Calculated properties

[HSE] NaRhSe2 in R-3m, (11-20) surface, 9.4 Å film: calculated bandgap energy = 0.53 eV
[mBJ] hexagonal WSi2: calculated E_gap (HOMO-LUMO) = 0.032 eV
[r2SCAN+SOC] AlPt4Sc2Ge (0 1 0) in Amm2, film thickness 8.8 Å: density of states N(E) averaged over approximately E_F ± 0.2 eV = 0.393 states/eV per atom
[r²SCAN] PtPdCaGe2 in I-4m2, Ni on the Pd site (NiPd), 1 out of 5: ΔE_sub = 0.44 eV
[optPBE-vdW] V5S8 in C2/m, Li on the vanadium site (Li_V) (site 1 of 3), 1 out of 10 (remark: doubtful: it includes the strain energy of another functional's geometry): ΔE_sub = 0.00 eV
[HSEsol] AuNiMn4N2 (11-20) in P-6m2, film thickness 5.6 Å (remark: doubtful): electron work function = 4.14 eV
[GGA-PBEsol] Ti2TaRh3 in P4/mmm, neutral Ti-on-Rh antisite (next to 4 Rh and 8 Ti), 24-atom cell, from the pure elements: formation energy E_f = 1.32 eV
[M08-SO] Al2SrSe4 in Cccm: calculated maximum bandgap in the neighbourhood of the Fermi energy = 5.495 eV, calculated E_gap (HOMO-LUMO) = 5.495 eV
[SevenNet-l3i5 (machine-learned potential)] IrPTe in Pmn21: cell volume per atom = 19.5 Å³ per atom
[r²SCAN] MnTiO4 (1 0 0) in I-4m2, film thickness 7.4 Å: largest atomic spin magnetic moment = 2.817 μB
[r²SCAN] Al3Pt2Y in P-3m1, neutral Pt monovacancy (VPt), pure-element reservoirs, 54-atom supercell: formation energy E_f = 2.60 eV
[GGA-PBEsol] PdMoV2, slab cut parallel to the (110) plane, thickness ~11 Å, Pt replacing the outermost Pd atoms: ⟨d_NN⟩ = 2.533 Å, thickness d from the bottommost to the topmost atom = 8.575 Å, nearest-neighbour separation between a substitutional atom and the host film = 2.537 Å
[GGA-PBEsol] C11b PdTi2, Sb on the Pd site (SbPd), 1 out of 9: ΔE_sub = 0.64 eV
[HSEsol] MnFe5Al6 in Cmmm, (010) surface, 6.1 Å film (remark: doubtful): electron work function = 4.67 eV
[PET-MAD-S 1.6 (machine-learned potential)] GeTe in P4/m: cell volume per atom = 32.6 Å³ per atom [observed: GeTe (Fm-3m): volume 27.16 Å³/atom (diffraction)]
[GGA-PBEsol] ZnNiPtTi (1 0 0) in I-4m2, film thickness 7.6 Å: surface formation energy = 2.23 J/m2